We ran PBEsol+DMFT on Pd₃CaB in #99 (+4.5% [001]/[110] shear strain) and found that its largest local d moment surviving at long times in the paramagnet is 0.007 μB, its largest instantaneous d-shell magnetic moment is 0.693 μB and its quasiparticle mass enhancement is 1.007. We ran r2SCAN-L on Ir₄ScSr in #216 and found that its calculated E_gap is 0.0 eV. When GePb₂Te₃ in #164 is calculated with r2SCAN (remark: doubtful), the conduction-band effective mass is 0.13 mₑ. When PtNi₂CrN in #123 is calculated with r2SCAN+rVV10, the N(E) within ~0.4 eV of EF is 0.817 states/eV per atom, the spin polarisation near the Fermi level is 6.99 % and the maximum local spin moment is 2.759 μB. When CuIrBa₂ in #160 (-1.5% isotropic strain within the (0001) plane) is calculated with PBEsol (remark: without LO-TO splitting), the highest optical phonon frequency at Γ is 214 cm⁻¹. When ZnCN₂ (zinc carbodiimide) in #122 (-1.5% [110] uniaxial strain) is calculated with r2SCAN+D3(BJ)-ATM, the calculated min. direct gap is 4.264 eV. When CuMnSr₄O₆ in #12 is calculated with r2SCAN+rVV10, the net spin moment is 0.3 μ_B/atom. We ran r2SCAN on CoIrW₂ in #123 and found that its electrical resistivity at 300 K is 11 μΩ-cm. When Cu₂ThK₂S₄ in #12 (P = 6 GPa) is calculated with r2SCAN, the calculated min. direct gap is 1.083 eV. As measured, Cu2ThK2S4 (C2/m) at ambient pressure has a band gap of 2.17 eV (optical measurement). When rhombohedral bismuth iron oxide (-1.5% strain along [0001], no Poisson relaxation) is calculated with PBEsol+U, the maximum local spin moment is 4.267 μB. As measured, unstrained BiFeO3 (rhombohedrally distorted perovskite, R3c) has an ordered moment of 4.11 μB (single crystal, for Fe). When AuHf₄SiC₂ in #187 (fixed Ta₄AuSiC₂ cell) is calculated with HSE06, the N(E) within ~0.2 eV of EF is 0.337 states/eV per atom. When Pb₅Sn₃O₁₂ in #1 is calculated with LDA (remark: doubtful: it includes the strain energy of another functional's geometry), the mixing enthalpy with respect to P21/c Pb₂O₃ and P21/c Sn₂O₃ is -58.59 meV per atom. When SnAgZr in #107 (fixed ZrAgAl cell) is calculated with PBEsol, the N(E) within ~0.2 eV of EF is 0.526 states/eV per atom, the Fermi-surface average of vF is 4.766 10⁵ m/s, the direction-averaged Drude plasma frequency is 4.647 eV, the ωp (basal plane) is 5.212 eV, the c-axis Drude plasma frequency is 3.237 eV and the ⟨ρλ⟩ (orientational average) is 12.77 10⁻¹⁶ Ω m². We ran HSE06 on CoRuHf₄ in #97 and found that its compression modulus is 145 GPa. We ran optB88-vdW on AlAsSiSe in #156 and found that its volume per atom is 25 A^3/atom. When Bi₂HfBa in #166 ((0001)-plane biaxial strain: +2%, cell clamped out of plane) is calculated with PET-OMat-S (machine-learned potential), the lowest Γ-point phonon frequency excluding acoustic modes (imaginary reported as negative) is 64.58 cm⁻¹. We ran r2SCAN on GaIn₃P₂As₂ in #38 and found that its calculated E_gap is 0.4 eV. When Ga4NP2As in Cm (-1.2% biaxial strain in the (001) plane) is calculated with r2SCAN, the volume per atom is 18 A^3/atom. We ran LDA on CsRbLi2Te2 in P4mm and found that its heat of formation is -1.1 eV per atom. We ran SOGGA on Mn₃VNb₂ in #123 and found that its elastic modulus C33 is 478.6 GPa, its elastic modulus C44 is 73.96 GPa, its isotropic Poisson ratio (VRH) is 0.316, its longitudinal wave velocity of the polycrystalline aggregate is 6.746 km/s, its transverse acoustic velocity vT in polycrystalline form is 3.499 km/s and its Debye temperature ΘD from the average sound velocity is 496.1 K. We ran vdW-DF3-opt1 on SnLiN in #186 and found that its heat of formation is -0.3 eV per atom. When Pd3Ag in Pmm2 is calculated with HSEsol+SOC, the N(E) within ~0.2 eV of EF is 0.674 states/eV per atom and the Fermi-surface average of vF is 4.154 10⁵ m/s. We ran r2SCAN-L on AgSrO₂ in #123 and found that its N(E) within ~0.2 eV of EF is 0.163 states/eV per atom and its Fermi-surface average of vF is 7.906 10⁵ m/s. We ran PBEsol on FeBaSO in #11 (remark: doubtful: it relaxed to a cell whose proportions differ from the given one's by over 8%) and found that its heat of formation is -1.6 eV per atom. When Sn₃BaTe₄ in #221 is calculated with PET-OMAD-S (machine-learned potential), the heat of formation is -0.6 eV per atom. We ran PET-MAD-S 1.6+D3(BJ) (machine-learned potential) on NaScSeTe in R3m and found that its volume per atom is 25 A^3/atom. We ran PET-OMat-S (machine-learned potential) on PtNbSi in #186 and found that its shear modulus (VRH average) is 52.90 GPa, its E_Hill is 144.8 GPa, its elastic modulus C11 is 275.7 GPa, its elastic modulus C12 is 184.2 GPa, its elastic modulus C13 is 139.9 GPa and its elastic modulus C33 is 212.3 GPa. When Nb3Ta2Mo4 in P-3m1 is calculated with PBEsol, the lowest Γ-point phonon frequency excluding acoustic modes (imaginary reported as negative) is 107.9 cm⁻¹, the phonon-limited basal-plane resistivity at 300 K is 7.187 μΩ-cm, the 300 K lattice-scattering resistivity along c is 8.046 μΩ-cm, the total EPC strength λ is 0.341 and the electron mean free path at 300 K is 11.68 nm. When CuPtY₂ in #38 is calculated with PBEsol, the lowest Γ-point phonon frequency excluding acoustic modes (imaginary reported as negative) is 99.82 cm⁻¹. When CdNb₂Cl₆ in #12 is calculated with PBEsol, the calculated E_gap is 0.0 eV. When LaLi₂AgP₂ in #164 (+3% [0001] uniaxial strain) is calculated with r2SCAN+SOC, the volume per atom is 19 A^3/atom. When HgMg₃Se₄ in #215 is calculated with r2SCAN, the heat of formation is -1.2 eV per atom.